DFT results

GGA-PBEsol run on C15 HfZn2 (space group Fd-3m) finished: volume = 16 Å³ per atom; vs experimental value: volume = 16.34 Å³/atom (diffraction)
vdW-DF run on BaSrZr₂O₆ (space group Pmm2, No. 25) (remark: doubtful) finished: hole mass (harmonic mean over directions) = 1.619 m_e
SCAN run on WMoTe4, sheet finished: ionization energy = 4.9 eV
rev-vdW-DF2 run on PbVCSn (space group P3m1, No. 156), in the unit cell of PbSiCSn finished: mean distance to the nearest neighbour = 2.409 Å, mean distance from the V site to its first shell of neighbours = 1.948 Å
PW91 run on ScAlO₃ (space group R3c, No. 161) finished: hole mass (harmonic mean over directions) = 1.128 m_e
PET-OMAD-S (machine-learned potential) run on Co₂SSb₂O (space group Pm, No. 6), (010)-plane biaxial strain: +1.5% finished: energy relative to the unstrained cell = 3.844 meV/atom, mean in-plane stress, positive in tension = 2.709 GPa
Tersoff (force field) run on 6H-SiC, relaxed from P63mc finished: volume = 10 Å³ per atom; vs experimental value: volume = 10.36 Å³/atom (6-layer polytype, diffraction)
PBE+D3(BJ) run on hexagonal Na₃Sb, (0001)-plane biaxial strain: -0.75% finished: lowest optical phonon at the zone centre (negative if imaginary) = 45.70 cm⁻¹
GGA-PBEsol run on Li₂VSe₂ (space group Fmm2, No. 42) finished: magnetic moment = 0.6 μB per atom
PET-OMAD-S (machine-learned potential) run on VMoGeSi₃ (space group Amm2, No. 38), pressure: 4.5 GPa finished: volume = 13 Å³ per atom
PBE+D3(BJ) run on ZnSnN₂ (space group R3̄m, No. 166) finished: calculated smallest direct gap = 0.640 eV
GGA-PBE run on Nb₂TaN₃ (space group P6̄m2, No. 187), pressure: 4 GPa finished: density of states within about 0.2 eV of the Fermi level = 0.094 states/eV per atom
SevenNet-l3i5 (machine-learned potential) run on SiGe (space group P6₃/mmc, No. 194) finished: volume = 18 Å³ per atom
r2SCAN+D3(BJ) run on In₂Ga₂SSe₃ (space group P3m1, No. 156), (0001)-plane biaxial strain: +1% finished: hole mass (harmonic mean over directions) = 0.341 m_e, energy relative to the unstrained cell = 1.690 meV/atom, mean in-plane stress, positive in tension = 1.040 GPa
GGA-PBE run on SrMg (space group Pm3̄m, No. 221), pressure: 2 GPa finished: lattice constant a = 4.066 Å, density = 2.765 g/cm³, mean distance to the nearest neighbour = 3.521 Å, shortest distance from Sr to its first shell of neighbours = 3.521 Å, longest distance from Sr to its first shell of neighbours = 3.521 Å, change in volume = -8.230 %
rev-vdW-DF2 run on HgSnS₂ (space group P6̄m2, No. 187), in the unit cell of CdSnS₂ finished: density of states within about 0.2 eV of the Fermi level = 0.201 states/eV per atom
r²SCAN run on K₂MgCrF₇ (space group Imma, No. 74) finished: largest spin moment on one atom = 2.870 μB
HSE06 run on Ti3CrN4 (space group Pm-3m) finished: magnetic moment = 0.3 μB per atom
PBEsol+D3(BJ) run on HgC₂Se₂ (space group Pc, No. 7) (remark: doubtful: it includes the strain energy of another functional's geometry) finished: formation energy = 0.7 eV per atom
LDA run on Fe₂PtCo₉ (space group P4/mmm, No. 123) finished: volume = 11 Å³ per atom
LDA run on VMoSe₂Te₂ (space group P6̄m2, No. 187) finished: formation energy = -0.4 eV per atom
PET-OMAD-S+D3(BJ) (machine-learned potential) run on HfZrSn2S8 (space group P3m1), +1.6% biaxial strain in the (0001) plane, other dimensions held finished: energy relative to the unstrained cell = 5.384 meV/atom, mean in-plane stress, positive in tension = 2.540 GPa
GGA-PBE run on B₄N₃P (space group Cm, No. 8), (001)-plane biaxial strain: +0.75% finished: volume = 7 Å³ per atom
AM05 run on Al3PAsSb (space group P3m1), +1.5% shear strain between [0001] and [11-20] finished: calculated smallest direct gap = 0.656 eV
SevenNet-0 (machine-learned potential) run on CrFe2Si (space group Fm-3m) finished: volume = 11 Å³ per atom
PBE+D3(BJ) run on SnSi2O6 (space group C222) finished: calculated band gap = 3.4 eV
r²SCAN run on BaCaTi₂O₆ (space group P4/mmm, No. 123), ε_[110] = +1%, uniaxial finished: energy relative to the unstrained cell = 1.011 meV/atom, uniaxial stress, positive in tension = 2.944 GPa
PBE+U run on MnFe₂B₂O₆ (space group Pnnm, No. 58) finished: lattice constant a = 4.651 Å, lattice constant b = 5.701 Å, lattice constant c = 8.631 Å
r²SCAN run on YGaAl₂N₄ (space group P3m1, No. 156) finished: hole mass (harmonic mean over directions) = 0.874 m_e
GGA-PBEsol run on rock-salt CeTe, (001)-plane biaxial strain: +1.5% finished: volume = 31 Å³ per atom; vs experimental value: unstrained CeTe (Fm-3m): volume = 31.95 Å³/atom (diffraction)
MACE-MPA-0 (machine-learned potential) run on Mn3Co3Ga2N2 (space group Pmmm) finished: formation energy = -0.3 eV per atom
PBE+U run on AgMnVF₆ (space group C2, No. 5) finished: volume = 15 Å³ per atom